NiTa2O6 [P42/mnm] by WC => net moment 0.22 μB/atom
Zr2Co2Au [Immm] by vdW-DF-cx => net moment 0.08 μB/atom
MnNi₅Ga₆ [Immm, No. 71], +2% biaxial strain in the (001) plane, other dimensions held by PBEsol (remark: not the ground state) => net moment 0.18 μB/atom
Os4FeGa5 [P4/mmm], +1.6% biaxial strain in the (110) plane, other dimensions held by r2SCAN => net moment 0.22 μB/atom
Ti₃Cu₂In₃ [P6̄2m, No. 189], +1.6% biaxial strain in the (0001) plane by PBEsol => net moment 0.00 μB/atom
EuZnIn [Imm2], -0.8% biaxial strain in the (001) plane by PBEsol => net moment 2.33 μB/atom; vs experiment: unstrained EuZnIn (alloy, Imma): saturation moment per atom = 2.333 μB (in a saturating field, 5 K, magnetisation)
VMnAl₂ [P4/mmm, No. 123], +1.5% biaxial strain in the (001) plane by LDA => net moment 0.48 μB/atom
CuTa₂O₆ [P4̄2₁m, No. 113] by PBEsol => net moment 0.11 μB/atom